Simulation summary

Q: What does an independent-particle absorption spectrum (r2SCAN, shifted to HSE06's gap) give for AgInHfBr6 (R3) (gap: HSE06, wavelength: 589, thickness: 500)?
A: The theoretical absorption onset offset E_onset − Eg is 0.09 eV, the polarization anisotropy of the absorption onset is 0.00 eV, the α at λ = 589 nm is 0.00 per μm, the photovoltaic efficiency limit for an absorber thickness of 500 nm is 4.7 %, the real part of the complex refractive index at 589 nm is 2.30 and the birefringence at 589 nm is 0.213.

Task: estimate the DFT (r2SCAN) result for ScCu4Ga (Cmmm).
Answer: volume 14.1 Å3/atom

In the lab, PtBi2 (Pa-3) shows a volume of 25.08 Å³/atom (diffraction).
Task: estimate the DFT (PBEsol) result for PtBi2 (Fm-3m).
Answer: volume 25.8 Å3/atom

Task: estimate the hybrid DFT (HSE06) result for Cu3TeS3Cl (R3m).
Answer: theoretical energy band gap 2.05 eV